[vdW-DF2] tetragonal PdS: V/N = 20 Å³/atom [experiment: volume 17.07 Å³/atom (diffraction)]
[PBE+D3] α-MoO3 (remark: D3 may have made this false): maximum phonon frequency at Γ with the non-analytical term correction = 1032 1/cm
[PBE+U] ZnCr2Se4 (space group Fd-3m): E_form = -0.7 eV per atom
[BEEF-vdW] Nb3Se5Cl7 (space group No. 11): lattice parameter a = 8.316 angstrom, lattice constant b = 12.807 angstrom, c lattice constant = 8.393 angstrom, interaxial angle β = 106.43 deg
[r2SCAN+D3] corundum-type Co4Nb2O9 (remark: D3 may have made this false): spin moment of cobalt = 2.53 Bohr magnetons [experiment: ordered moment 2.32 μB (trigonal, for Co, neutron diffraction)]
[r²SCAN] rhombohedral Sb: lattice parameter a = 4.352 angstrom, c lattice constant = 11.560 angstrom [experiment: a = 4.308, c = 11.274 Å]
[r2SCAN+D3] zircon TbVO4: V/N = 13 Å³/atom [experiment: volume 13.58 Å³/atom (diffraction)]
[rev-vdW-DF2] CdSb-type ZnSb: bulk modulus B0 = 49 GPa [experiment: bulk modulus 54.75 GPa (single crystal, 300 K, Hill average of ultrasonic elastic constants)]